Computed values

With PBE+D3, we obtain for EuLiPSe4 (Ama2, No. 40) (remark: in its own antiferromagnetic order) a net spin moment of 0.00 Bohr magnetons per atom.
With optB88-vdW, we obtain for InNaO2 (R-3m, No. 166) an E_form of -1.85 eV atom⁻¹.
Calculations on Cd2SrSb2 (P-3m1, No. 164) with vdW-DF2 yield an E_form of -0.51 eV atom⁻¹.
With r²SCAN+D3, we obtain for cristobalite-type BPO4 (remark: of the electrons alone, at long wavelengths) a refractive index (RI) of 1.60 and a birefringence of 0.00764. In experiments on it, the refractive index is 1.597 (high-cristobalite type, at 589 nm, mean index) and the size of the birefringence is 0.0056 (at 589 nm).
Calculations on eta-TiNi3 (P63/mmc) with BEEF-vdW, with its ensemble's spread yield an E_form of -0.47 eV atom⁻¹. In experiments on TiNi3 (P63/mmc), the formation enthalpy is -140 kJ/mol (DO24).
Calculations on 6H-ZnBa3Sb2O9 with PBE0 (remark: of the electrons alone, at long wavelengths) yield a refractive index (RI) of 1.93 and a birefringence of 0.0315.
With LAK, Reuss's bound, as under hydrostatic pressure, we obtain for rhombohedral Bi2Te3 (R-3m, No. 166) a compression modulus of 19 GPa. In experiments on it, the bulk modulus is 37.4 GPa (at room temperature).
Calculations on AlNbNi2 (Fm-3m, No. 225) with r²SCAN+D3 yield a unit-cell parameter a of 5.918 Å. When it is measured, a = 5.969 Å (experimental value quoted from Waki et al.).
With LAK, we obtain for InBiBa2Se5 (Cmc21, No. 36) (at the r2SCAN+rVV10 geometry) a calculated minimum direct band gap of 1.98 eV.
Calculations on B20 CoSi (P213, No. 198) with PBE+D3 yield a C33 of 412 GPa, a C44 of 132 GPa and a C66 of 132 GPa. Experimentally, CoSi (P213) has a C44 of 115.9 GPa (single crystal, 300 K).
Calculations on fluorite-type SrCl2 (Fm-3m, No. 225) with revTPSS yield a zone-centre transverse optical phonon frequency of 136 cm^-1. Experimentally, it has a zone-centre TO phonon of 147 cm⁻¹ (fluorite).
Calculations on spinel Cr2ZnO4 with LDA yield an εs of 11.8.
Calculations on CuFeS2 (I-42d) with optB88-vdW (remark: the same as without the splitting, since it is a metal in optB88-vdW) yield a highest zone-centre mode frequency (LO/TO splitting included) of 362 cm^-1.
Calculations on GaLiO2 (Pna21, No. 33) (r2SCAN-optimized structure) with HSE yield a calculated minimum direct band gap of 5.09 eV. In experiments on GaLiO2 (Pna21), the band gap is 5.6 eV (powder, optical band gap).
With LAK, we obtain for Nb2CAs MAX phase (P63/mmc, No. 194) a mean atomic volume of 14.7 Å³ per atom.
With TASK, we obtain for WNa3O4Cl (P4/nmm, No. 129) (r2SCAN-optimized structure) a calculated Eg of 6.20 eV.